Computed values

In the lab, InSb2S4Cl (C2/m) shows a band gap of 1.8 eV (UV-vis diffuse reflectance). InSb2S4Cl [C2/m, monoclinic] (r2SCAN+rVV10 optimized structure) was studied in QSGW, where its calculated energy band gap equals 2.66 eV.
KSbSe2 [P-1, triclinic] was studied in revPBE, where its formation enthalpy equals -0.69 eV/atom.
Experiment gives CsGdZnTe3 (Cmcm) a volume of 35.98 Å³/atom (153 K, diffraction). Within DFT-PBE, CsGdZnTe3 [Cmcm, orthorhombic] is found to have an average volume per atom of 38.3 Å^3/atom.
When ThOTe (P4/nmm) is measured, the volume is 21.27 Å³/atom (100 K, diffraction). ThOTe [P4/nmm, tetragonal] was studied in r²SCAN+rVV10, where its average volume per atom equals 21.7 Å^3/atom.
In experiments on NaF (Fm-3m), the formation enthalpy is -136 kcal/mol, or -2.949 eV/atom (NaCl type, 298 K). Within B3LYP, villiaumite (NaF) is found to have a formation enthalpy of -2.97 eV/atom.
Experimentally, TlInTe2 (I4/mcm) has a = 8.48, c = 7.189 Å (tetragonal TlSe-type (B37), powder, X-ray diffraction). Within r²SCAN0, tetragonal TlInTe2 is found to have a cell parameter a of 8.635 Å and a lattice parameter c of 7.262 Å.
In the lab, Mn2O3 (Pbca) shows a = 9.408, b = 9.449, c = 9.374 Å (2 K, neutron powder diffraction, on the paper's own axes). orthorhombic bixbyite Mn2O3 was studied in revPBE, where its cell parameter a equals 9.533 Å, its unit cell dimension b equals 9.558 Å and its lattice parameter c equals 9.537 Å.
Na2Ti6O13 [C2/m, monoclinic] was studied in PBE0, where its cell parameter a equals 15.115 Å, its unit cell dimension b equals 3.719 Å, its lattice parameter c equals 9.166 Å and its lattice parameter β equals 99.13 °.
scheelite-type LiLuF4 was studied in HSEsol, where its average volume per atom equals 11.3 Å^3/atom.
Experiment gives MnMoO4 (C2/m) a static permittivity of 8.5 (ceramic, microwave frequency). wolframite-type MnMoO4 [P2/c, monoclinic] was studied in r²SCAN+D3, with HSE06's ε∞ (remark: D3 may have made this false), where its ε(0) equals 17.5.
Measurements on CuSbS2 (Pnma) find a volume of 20.70 Å³/atom (diffraction). Within vdW-DF3-opt2, chalcostibite CuSbS2 [Pnma, orthorhombic] is found to have an average volume per atom of 20.7 Å^3/atom.
MoBr3 [Pmmn, orthorhombic] was studied in vdW-DF2 (remark: in its own antiferromagnetic order), where its net spin moment equals 0.00 μ_B/atom.